DFT results

ReWS4 (P-1), sheet, 1-layer by r2SCAN => ionisation energy 5.92 eV
VCu3O6 (Cmc21), (110) surface, 13.2 Å film by r2SCAN => ionisation energy 6.59 eV
potassium hexafluoroarsenate (C2/m), (001) surface, 12.6 Å thick by PBEsol => ionisation energy 9.65 eV
VK2Br6 (C2/m), (001) surface, 11.8 Å thick by r2SCAN => ionisation energy 6.16 eV
scandium(III) telluride (R-3), (11-20) surface, 7.0 Å thick by HSE06 => ionisation energy 6.09 eV
barium oxide, (10-10) film, about 8 Å thick, with strontium in place of the outermost barium by HSE06 => ionisation energy 3.94 eV
TlMoOI4 (C2), sheet, 1-layer by TASK (remark: not the ground state) => ionisation energy 5.98 eV
Sc3NO3 (P2_1/m), (010) surface, 7.8 Å thick by HLE16 => ionisation energy 5.73 eV
monoclinic ScSr2SbO6, (010) surface, 5.7 Å thick by HSE06 => ionisation energy 5.91 eV
strontium pyrotantalate (C2/m), (110) surface, 5.6 Å thick by r2SCAN => ionisation energy 6.64 eV
SnTi2ZrSe8, neutral missing titanium atom in a sheet, simulation box of 24 atoms by r2SCAN => ionisation energy 6.04 eV
CoLaN3 (C2/m), (010) surface, 8.0 Å thick by HSE06 => ionisation energy 3.31 eV
Cd2Cs2SPo2 (C2/m), (010) surface, 9.4 Å thick by HSE06 => ionisation energy 5.01 eV
zirconium diselenide (P6_3mc), sheet, 1-layer by TASK => ionisation energy 6.07 eV; vs experimental value: ZrSe2 (P-3m1): ionisation energy = 6.12 eV (single crystal, (001) face, photoemission)
SnRhTe (P2_1/c), (110) surface, 8.8 Å thick by PBEsol => ionisation energy 4.62 eV
ordered Cd0.5Hg0.5Te (P2_1/c), sheet, 2L by GAM => ionisation energy 5.20 eV
ordered In0.6Al0.4Sb (R3m), (11-20) surface, 9.0 Å thick by HSE06 => ionisation energy 5.08 eV
CsBr2 (I4/mmm), (110) surface, 3.4 Å thick by MS1 => ionisation energy 5.66 eV
GaKPo2 (I4/mcm), (100) surface, 8.7 Å thick by PBEsol => ionisation energy 4.97 eV
Cs2GeBr6 (Fm-3m), (110) surface, 15.1 Å thick by HSE06 => ionisation energy 7.15 eV
Sb6STe8 (Cm), sheet, 2L by rVV10 (remark: doubtful) => ionisation energy 5.26 eV
InK3Br4 (I4/mmm), (100) surface, 6.5 Å thick by r2SCAN+D3(BJ)-ATM => ionisation energy 4.77 eV
molybdenum dioxide (Fm-3m), (311) surface, 8.9 Å thick by r2SCAN+SOC => ionisation energy 4.81 eV
ZrS2I2 (C2/m), sheet, 2L by rVV10 => ionisation energy 6.11 eV
AgKF6 (R-3m), (11-20) surface, 7.7 Å thick by PBEsol => ionisation energy 9.58 eV
MnCa2Br6, sheet by r2SCAN => ionisation energy 6.87 eV
ZnCd2Se3 (P31m), (10-10) surface, 12.6 Å thick by HISS => ionisation energy 6.70 eV
LaLi2NaP2 (P-3m1), (11-20) surface, 10.7 Å thick by PBEsol => ionisation energy 3.78 eV
In2B2PAs3 (Cm), (010) surface, 9.3 Å film by r2SCAN => ionisation energy 4.50 eV
CoGeTe (Pbca), (001) surface, 5.5 Å thick by HSE06 => ionisation energy 5.30 eV
ordered Cd0.25Hg0.25Zn0.5Te (Cm), (010) surface, 8.8 Å thick by HSE12 => ionisation energy 5.89 eV
ordered ZnSn0.5Ge0.5As2 (I-4), (100) surface, 5.7 Å thick by HSEsol => ionisation energy 5.21 eV